r2SCAN+rVV10 predicts that the yttrium iridium chloride Y4IrCl5 [No. 12] has a magnetic moment per atom of 0.1 μ_B/atom.

r2SCAN gives V2WCr [Fm-3m] a magnetic moment per atom of 0.0 μ_B/atom.

r2SCAN predicts that the indium chromium sulfide InCrS2 [No. 8] has a magnetic moment per atom of 0.0 μ_B/atom.

r2SCAN+U+rVV10 predicts that CrBrCl2 [No. 12] has a magnetic moment per atom of 0.8 μ_B/atom.

r2SCAN gives the barium tantalum oxide Ba20Ta8O39 [No. 5] a magnetic moment per atom of 0.0 μ_B/atom.

r2SCAN gives Ba7EuIr2O12 [R32] a magnetic moment per atom of 0.0 μ_B/atom.

r2SCAN gives Co4NiRh2Pt2 [C2/m] a magnetic moment per atom of 1.3 μ_B/atom.

r2SCAN predicts that the manganese arsenide Mn3As2 [No. 36] has a magnetic moment per atom of 0.0 μ_B/atom. In the lab, Mn3As2 (C2/m) shows a saturation moment per atom of 0.1938 μB (magnetometry).

r2SCAN+U gives the calcium bismuth chromium oxide CaBiCrO5 [No. 14] a magnetic moment per atom of 0.1 μ_B/atom.

r2SCAN+U+rVV10 gives the cesium cobalt chloride Cs3Co2Cl8 [No. 166] a magnetic moment per atom of 0.0 μ_B/atom.

r2SCAN gives Zr3CoRu2 [P4/mmm] a magnetic moment per atom of 0.2 μ_B/atom.

r2SCAN+U gives Cs2Ce3Br8 [P-1] a magnetic moment per atom of 0.5 μ_B/atom.

r2SCAN gives skutterudite Ru4CeAs12 a magnetic moment per atom of 0.0 μ_B/atom.

r2SCAN gives the manganese iron silicide MnFeSi2 [No. 225] a magnetic moment per atom of 0.1 μ_B/atom.

r2SCAN+U predicts that the bismuth nickel cobalt oxide Bi2NiCoO6 [No. 14] has a magnetic moment per atom of 0.1 μ_B/atom.

r2SCAN+U gives the cesium cobalt ruthenium fluoride CsCoRuF6 [No. 2] a magnetic moment per atom of 0.2 μ_B/atom.

r2SCAN gives the rubidium iridium fluoride Rb2IrF6 [No. 164] a magnetic moment per atom of 0.0 μ_B/atom.

r2SCAN gives the hafnium cobalt carbide Hf3CoC [No. 63] a magnetic moment per atom of 0.0 μ_B/atom.

r2SCAN+U gives NiSbO2 [C2221] a magnetic moment per atom of 0.0 μ_B/atom.

r2SCAN predicts that Ni2RhGa [P4/mmm] has a magnetic moment per atom of 0.3 μ_B/atom.

r2SCAN+U gives the calcium chromium americium oxide CaCrAmO4 [No. 2] a magnetic moment per atom of 0.0 μ_B/atom.

r2SCAN gives Ti3Pt2Ga3 intermetallic [No. 189] a magnetic moment per atom of 0.0 μ_B/atom.

r2SCAN predicts that ZrCo5Zn7 intermetallic [No. 44] has a magnetic moment per atom of 0.6 μ_B/atom.

r2SCAN+rVV10 gives Pu2H2I3Br [No. 156] a magnetic moment per atom of 0.0 μ_B/atom.